1. ZnBa2Sb (Fm-3m): DFT-r2SCAN E_form -0.72 eV per atom
2. Sr3PO4N (Fmm2), compare: mixture: RPBE against the same mixture ΔE_RPBE vs. competing-phase mixture 35 meV atom⁻¹
3. KCu2MnO6 (R-3): r2SCAN+U ρ 3.82 g/cm^3, electronic DOS g(EF) 0.485 per eV per atom
4. Na2BaMgP2O8 (P-3m1): DFT-r2SCAN total magnetic moment per atom 0.00 μ_B/atom
5. Au (Fm-3m), (111) surface: DFT-r2SCAN work function φ 5.21 eV [lab value: work function = 5.31 eV (fcc, (111) face)]
6. ThMn2Si2 (I4/mmm): DFT-r2SCAN largest local moment 3.35 μB, magnetisation μ0M 0.00 T, magnitude of the spin polarization at the Fermi level 0.0 %, energy of the lowest non-ferromagnetic order relative to the ferromagnetic state -106 meV per magnetic atom [lab value: ordered moment = 1.75 μB (tetragonal, for Mn)]
7. ScBaKGe2O7 (P-1): DFT-r2SCAN ρ 4.61 g/cm^3, energy relative to the most stable decomposition products 11 meV atom⁻¹, cohesive energy per atom 5.46 eV per atom
8. PtYb (Pm-3m), (211)-oriented surface: r2SCAN+rVV10 work function φ 3.14 eV
9. Nb-doped WS2 (10^19 cm⁻³) grown at 900 °C with an anion share of 0.6: VASP (PBEsol with hybrid band edges) log₁₀(p/cm⁻³) 17.77, acceptor binding energy 0.186 eV, chemical potential excess over saturation -0.655 eV
10. RhTe (P63/mmc): r2SCAN+rVV10 E_form -0.35 eV per atom
11. Ni3Cs2Se4 (Fmmm): DFT-PBE E_form -0.66 eV per atom
12. GME-type SiO2 at 250 K and 2.5 bar, 10% CF4 in N2, emptied to 0.02 bar: our DFT code (PBE-D4) deliverable capacity 0.408 mmol/g
13. P-doped ZnTe (10^18.15 cm⁻³) grown at 750 °C with an anion share of 0.42: HSE (33% exchange) defect energies with mass action log₁₀(p/cm⁻³) 18.01, log10 of the compensating charge density in cm⁻³ 13.41, chemical potential excess over saturation -0.274 eV
14. ThCaAsI3 (P21/m): r2SCAN+rVV10 E_form -1.56 eV per atom
15. TiP2 (C2/m), (20-1) surface: DFT-r2SCAN work function φ 4.60 eV
16. C in Al21Ga9In6N36: HSE06 momentum matrix elements and transition energies radiative capture coefficient Cn 0.251 10⁻¹³ cm³/s
17. RuGdP (P4/nmm): DFT-r2SCAN average volume per atom 18.5 A^3/atom
18. Y2Ca5Se8 (Immm): DFT-r2SCAN average volume per atom 27.3 A^3/atom
19. BiBO3 (P21/c): DFT-r2SCAN high-frequency dielectric constant ε∞ (r2SCAN) 4.20
20. GaAlTe5 (I-4), (100) surface, against: TiO2: band alignment in G0W0 (on r2SCAN's bands) one-shot GW hole barrier ΔEv from TiO2 (rutile) -1.66 eV, minimum band offset relative to rutile TiO2 (G0W0) -1.66 eV
21. BaLa2Rh3Si3 (Pmmn), (001) surface: r2SCAN+rVV10 work function φ 2.50 eV
22. Ge(CF)2Cl2 at a process temperature of 130 °C: B3LYP-D3(BJ) energies with OrbMol vibrations in transition-state theory and a hole-coating simulation log10 of the fractional coverage of the slower surface -3.70
23. ullmannite (NiSbS): r2SCAN+rVV10 E_form -0.38 eV per atom
24. CaSiN2 (I-42d): PBEsol ΔSCF, scaled to measurement lowest Ce³⁺ 4f–5d absorption energy 2.57 eV, 5d-to-4f radiative transition energy of trivalent cerium 2.40 eV
25. GeI2 (R-3), (02-21)-oriented surface: r2SCAN+D4 γ_surf 0.14 J/m^2
26. LaKTe2 (R-3m): r2SCAN+rVV10 average volume per atom 38.4 A^3/atom [lab value: volume = 38.36 Å³/atom (diffraction)]
27. palladium (111) held at 150 °C: RPBE d-band centre position Ed -1.72 eV, lowest exchange energy Eex with the second layer 0.00 eV
28. Mg2Zn11 (Pm-3): DFT-r2SCAN E_form -0.08 eV per atom [lab value: formation enthalpy = -116.5 kJ/mol (298 K, acid solution calorimetry)]
29. BeInGaTe4 (I-4): r2SCAN+rVV10 average volume per atom 30.0 A^3/atom
30. fergusonite NbLaO4 (C2/c): DFT-r2SCAN average volume per atom 14.0 A^3/atom [lab value: volume = 13.95 Å³/atom (diffraction)]
31. ZrCs2B6O12 (R-3): DFT-HSE06 calculated Eg^dir 6.97 eV
32. BiICl2 (C2): vdW-DF3-opt2 E_form -0.89 eV per atom